First-principles data

YNi2P2C (No. 139)
functional: PET-OMat-S (machine-learned potential)
B0: 161 GPa

wurtzite zinc sulphide (No. 186)
functional: DFT (LDA)
B0: 87 GPa
measured: bulk modulus = 76 GPa (single crystal)

RuNiAl4 (No. 166)
functional: PET-OMat-S (machine-learned potential)
B0: 114 GPa

In2GaSb3 (No. 119)
functional: PET-OMat-S (machine-learned potential)
B0: 37 GPa

Bi2FeAlO6 (No. 12)
functional: MACE-MPA-0 (machine-learned potential)
B0: 110 GPa

fluorite-type stannic oxide (No. 225)
functional: DFT-PBE
B0: 186 GPa
measured: SnO2 (rutile, P42/mnm): bulk modulus = 212.3 GPa

Zr4C3N (No. 221), in the Ti4C3N lattice
functional: DFT-PBEsol
B0: 605 GPa

Ga2Al2NP3 (No. 8)
functional: PET-MAD-S 1.6 (machine-learned potential)
B0: 99 GPa

HfTi4N5 (No. 87)
functional: PET-OMat-S (machine-learned potential)
B0: 264 GPa

aluminum antimonide (No. 63)
functional: PET-OMat-S (machine-learned potential)
B0: 37 GPa
measured: AlSb (zincblende, F-43m): bulk modulus = 58 GPa

In2PAs (No. 115)
functional: PET-MAD-S 1.6 (machine-learned potential)
B0: 60 GPa

MgCdZn2Te4 (No. 8)
functional: MACE-MPA-0 (machine-learned potential)
B0: 40 GPa

PdCo3 (Pm-3m)
functional: DFT-PBEsol
B0: 220 GPa

Mg3ZnO4 (Pm-3m)
functional: rigid-ion Morse (force field)
B0: 173 GPa

In2GaP2As (No. 156)
functional: DFT-r2SCAN
B0: 69 GPa

As2Sn2O7 (No. 227)
functional: DFT-PBEsol
B0: 170 GPa

Sc3AlN4 (No. 166)
functional: PET-MAD-S 1.6 (machine-learned potential)
B0: 212 GPa

bcc iron (No. 229)
functional: DFT-r2SCAN
B0: 182 GPa
measured: bulk modulus = 160 GPa (bcc)

Hf3InN4 (No. 221)
functional: DFT-PBE
B0: 222 GPa

GeSi7 (No. 121)
functional: GFN1-xTB (tight binding)
B0: 82 GPa

Ga2TeSe (No. 160)
functional: PBE+D3(BJ)
B0: 29 GPa

Ga7P6As (R3m)
functional: PET-MAD-S 1.6 (machine-learned potential)
B0: 76 GPa

Li2SbNbO6 (No. 148)
functional: DFT-PBE
B0: 142 GPa

InGaN2 (P3m1)
functional: DFT-PBEsol
B0: 154 GPa

GaAl2Sb2As (No. 156)
functional: PET-OMat-S (machine-learned potential)
B0: 52 GPa

InGaP2 (No. 156), in the InGaAs2 lattice
functional: DFT-PBE
remark: doubtful
B0: 33 GPa

Cd4SeTe3 (No. 115)
functional: DFT-PBEsol
B0: 44 GPa

As2SeTe2 (No. 160)
functional: PET-OMat-S+D3(BJ) (machine-learned potential)
B0: 41 GPa

rhombohedral cesium germanium trichloride, in the CsGeBr3 lattice
functional: PBEsol+D3
B0: 9 GPa

In3PAs2 (No. 156)
functional: DFT-PBEsol
B0: 59 GPa

Al4Sb3As (No. 38)
functional: DFT-PBE
B0: 53 GPa

Ni3FeSi4 (No. 146)
functional: MACE-MPA-0 (machine-learned potential)
B0: 206 GPa